First-principles data

crystal, space group, case, method, remark, result, experiment
tetragonal Ta4RhSi, No. 97, -, DFT (r2SCAN), -, formation energy per atom -0.47 eV atom⁻¹, -
tetragonal SrAuZnAs2, No. 119, -, DFT (r2SCAN), -, density of states N(E) averaged over approximately EF ± 0.2 eV 0.338 states/eV per atom, -
rhombohedral Rb2InBiCl6, No. 146, lattice fixed to that of K2InBiCl6, DFT (r2SCAN), -, hole effective mass (harmonic mean over directions) 0.283 mₑ, -
monoclinic LiSeAsS, No. 8, "(100) biaxial strain, ε = +1%", DFT-PBEsol, -, electron effective mass 0.10 mₑ, -
orthorhombic CN6O, No. 62, "(001) biaxial strain, ε = +2.25%", rev-vdW-DF2, "doubtful: the pseudopotential, basis or grid may have caused an error", V/N 13.7 Å^3/atom, "unstrained CN6O (Pnma): volume = 13.58 Å³/atom (150 K, diffraction)"
tetragonal Ni2SSe, No. 115, -, DFT (r2SCAN), -, formation energy per atom -0.34 eV atom⁻¹, -
rhombohedral BaOsF6, No. 166, -, AM05, doubtful: it includes the strain energy of another functional's geometry, formation energy per atom -2.59 eV atom⁻¹, -
CaCo2Sn7, I4/mmm, -, r²SCAN+rVV10, -, computed E_gap 0.00 eV, -